Volume, by material and method

C18H18ClN3O4 (P1). Calculations give 9.53 Å³/atom with r2SCAN+rVV10. Measurements give 9.96 Å³/atom (120 K, diffraction).

VMoO5 (P4/n). Calculations give 12.61 Å³/atom with DFT (LDA), 14.62 Å³/atom with PBE0 and 13.74 Å³/atom with DFT-PBEsol. In the lab it is 13.30 Å³/atom (diffraction).

Cu2HgI4 (P-42m). Calculations give 35.04 Å³/atom with DFT-PBE, 32.13 Å³/atom with DFT-PBEsol and 33.6 Å³/atom with DFT-r2SCAN. Measurements give 32.40 Å³/atom (diffraction).

UGa2 (P6/mmm). Calculations give 21.29 Å³/atom with DFT-r2SCAN and 20.8 Å³/atom with DFT-PBE. Experiment gives 20.52 Å³/atom (diffraction).